First-principles data

- MoAs2 (P-6m2): TM volume 18.5 Å³/atom [experimental value: MoAs2 (C2): volume 16.77 Å³/atom (diffraction)]
- KGaSSe (R3m): rVV10 lowest optical phonon at the zone centre (negative if imaginary) 38.61 cm⁻¹
- ordered Hf0.5Zr0.5C (#59): PET-OMAD-S (machine-learned potential) formation energy -0.97 eV/atom
- Ba2HgO2Br2 (C2/m), +1.2% uniaxial strain along [001]: r2SCAN+D4 volume 26.4 Å³/atom
- Cu3Au2 (#139), at 3 GPa: DFT-r2SCAN change in volume -1.825 %
- Bi3Sb3WO12 (R3): DFT-PBEsol electron effective mass 0.88 m_e
- ScCsS2 (#194), -1.5% uniaxial strain along [1-100]: DFT-r2SCAN (remark: without LO-TO splitting) highest zone-center phonon 367 cm-1
- GeSi3 (P3m1), +2.4% biaxial strain in the (0001) plane: WC calculated band gap 0.24 eV